First-principles data

CoNi2B3 in #12, under 6 GPa by r2SCAN meta-GGA => lattice constant a 7.205 Å, lattice constant b 2.878 Å, lattice constant c 8.854 Å, density 7.552 g/cm³, mean distance to the nearest neighbour 1.916 Å, shortest distance from B to its first shell of neighbours 1.768 Å
CuPt-ordered InGaP2 in R3m, at 1.5 GPa by DFT (PBEsol) (remark: without LO-TO splitting) => highest zone-center phonon frequency 361 cm-1; vs measured: InGaP2 (alloy, F-43m) at ambient pressure: highest zone-centre phonon = 372 cm⁻¹ (infrared transmission)
Na2InAlCl6 in #123 by DFT (PBE) (remark: doubtful: it includes the strain energy of another functional's geometry) => formation energy -1.31 eV/atom
nitratine (NaNO3) in R-3c, +1% uniaxial strain along [11-20] by DFT (PBEsol) => volume 12.4 Å³/atom; vs measured: unstrained NaNO3 (R-3c): volume = 12.48 Å³/atom (293 K, diffraction)
Pt2MgCoO4 in #10 by DFT (PBEsol) => spin polarisation near the Fermi level -14.10 %, largest spin moment on one atom 0.141 μB
Cd2NbVO7 in #46 by PBE+U => volume 12.7 Å³/atom
Sb16Te3 in #166 by PBE+D3(BJ) => density of states within about 0.4 eV of the Fermi level 0.216 states/eV per atom
WVSi in #107 by RPBE+SOC => density of states within about 0.2 eV of the Fermi level 0.828 states/eV per atom, mean Fermi velocity 3.560 10⁵ m/s
scheelite-type strontium tungstate, (001) in-plane biaxial strain of -4.5% by SCAN (remark: doubtful) => mean electron effective mass 3.35 m_e
Ba2NiWO6 (barium nickel tungstate) in #225 by mBJ (remark: doubtful) => hole mass (harmonic mean over directions) 0.792 m_e
GaAl4P4As in #160, under 4 GPa by r2SCAN meta-GGA (remark: without LO-TO splitting) => highest zone-center phonon frequency 498 cm-1
Al3As2Sb in #156 by r2SCAN meta-GGA => lattice constant a 4.131 Å, lattice constant c 10.14 Å, density 3.905 g/cm³, mean distance to the nearest neighbour 2.492 Å, shortest distance from Al to its first shell of neighbours 2.461 Å, longest distance from Al to its first shell of neighbours 2.659 Å
HfZrO4 in I41/a by PET-OMat-S (machine-learned potential) => volume 11.4 Å³/atom
GaAlAsSb in #156, under uniaxial strain of -0.8% in the [0001] direction by GW (G0W0 from PBE) => theoretical smallest direct gap 0.772 eV
zinc-blende ZnSe in F-43m, +2% biaxial strain in the (001) plane by RPBE => volume 25.8 Å³/atom; vs measured: unstrained ZnSe (F-43m): volume = 22.55 Å³/atom (diffraction)
low quartz (silica) by r2SCAN meta-GGA (remark: doubtful: it includes the strain energy of another functional's geometry) => formation energy -3.05 eV/atom; vs measured: formation enthalpy = -910.7 kJ/mol, or -3.146 eV/atom (alpha quartz, single crystal, 298.15 K)
Rb2CuSbCl6 in #225 by PET-MAD-S 1.6 (machine-learned potential) => volume 27.3 Å³/atom
GaAlP2 in R3m by DFT (PBEsol) => mean electron effective mass 0.25 m_e
Zr3AlC2 MAX phase by PET-OMat-S (machine-learned potential) => volume 16.0 Å³/atom
B2 AuCd by DFT (PBEsol) => density of states within about 0.2 eV of the Fermi level 0.247 states/eV per atom, mean Fermi velocity 14.85 10⁵ m/s, elastic constant C11 116.3 GPa, elastic constant C12 118.1 GPa, elastic constant C44 51.98 GPa; vs measured: C11 = 90.3 GPa (bcc, ordered, single crystal), C12 = 82.9 GPa (bcc, single crystal, ordered), C44 = 43.9 GPa (bcc, ordered, single crystal)
LuAlO3 (LuAP) in #12 by WC => formation energy -3.24 eV/atom
GeAs2S2Te2 in #8 by DFT (PBEsol) => volume 25.3 Å³/atom
Na2TaNbO6 in R3, +1.5% biaxial strain in the (0001) plane by r2SCAN meta-GGA => energy relative to the unstrained cell 4.525 meV/atom, mean in-plane stress, positive in tension 3.876 GPa
Si2GeO6 in C222, +2% uniaxial strain along [100] by PBEsol+D3 (remark: doubtful) => hole mass (harmonic mean over directions) 2.671 m_e
MoReS4, sheet, -0.8% biaxial strain in its plane by r2SCAN meta-GGA => work function 4.64 eV
Li8VO6 in #148, +2.25% biaxial strain parallel to (0001), zero out-of-plane strain by PW91 => theoretical band gap 0.00 eV
Lu3Co2Si3 in Cmcm by DFT (PBE) => net magnetic moment 0.00 μB/atom
ZrPt3Se8 in C2/m, -1.5% uniaxial strain along [001] by PBE+D3(BJ) => longest distance from Pt to its first shell of neighbours 2.597 Å, mean transverse strain 0.631 %
marcasite-type osmium diantimonide, under uniaxial strain of +2% in the [100] direction by DFT (PBEsol) => energy relative to the unstrained cell 5.557 meV/atom, uniaxial stress, positive in tension 4.199 GPa
AlBP2 in #164 by DFT-LDA => volume 13.4 Å³/atom
CdHgSTe in #160 by PBEsol+D3 => volume 28.1 Å³/atom
TaOSe in Pmn21 by DFT (PBE) => volume 17.3 Å³/atom